We ran DFT (r2SCAN) on NaLi2MoF6 (R-3, rhombohedral) and found that its mean atomic volume is 12 Å³ per atom.
When HfAg3S4 (P-43m) is calculated with PET-OMat-S (machine-learned potential), the mean atomic volume is 29 Å³ per atom.
When CN (Pnnm, orthorhombic) (-0.5% uniaxial strain along [010]) is calculated with DFT (r2SCAN), the mean atomic volume is 6 Å³ per atom.
When Ta2FeCoNi4 (Cmmm, orthorhombic) is calculated with PET-OMat-S (machine-learned potential), the mean atomic volume is 12 Å³ per atom.
When Ca2Zn3Se5 (R3m) is calculated with DFT (LDA), the mean atomic volume is 26 Å³ per atom.
When HfWO4 (I41md, tetragonal) is calculated with hybrid DFT (HSE06), the mean atomic volume is 12 Å³ per atom.
When InAlPAs (R3m, rhombohedral) is calculated with GFN1-xTB (tight binding), the mean atomic volume is 24 Å³ per atom.
We ran r²SCAN+D3(BJ) on Mg2GaPN4 (Pmn21) (+0.8% biaxial strain in the (001) plane) and found that its mean atomic volume is 11 Å³ per atom.
We ran optB86b-vdW on CaMgRh2N2 (P4/mmm, tetragonal) and found that its mean atomic volume is 14 Å³ per atom.
When Be2SSe (P-4m2, tetragonal) is calculated with B3PW91, the mean atomic volume is 16 Å³ per atom.
When K2ZrCl2I4 (C2/m, monoclinic) is calculated with DFT (PBEsol), the mean atomic volume is 36 Å³ per atom.
When CsPd2H (Fd-3m, cubic) is calculated with MACE-MPA-0 (machine-learned potential), the mean atomic volume is 19 Å³ per atom.
When K3Au3P2 (R-3m) is calculated with MACE-MPA-0 (machine-learned potential) (remark: doubtful: it relaxed to a cell whose proportions differ from the given one's by over 8%), the mean atomic volume is 30 Å³ per atom.
When BaMgAsBr (P4/nmm, tetragonal) is calculated with optB88-vdW, the mean atomic volume is 30 Å³ per atom.
When Sc2ZnO4 (R3m, rhombohedral) is calculated with DFT (PBEsol), the mean atomic volume is 12 Å³ per atom.
We ran PET-OMat-S (machine-learned potential) on hcp Ag (P63/mmc, hexagonal) and found that its mean atomic volume is 18 Å³ per atom. When it is measured, the volume is 17.81 Å³/atom (diffraction).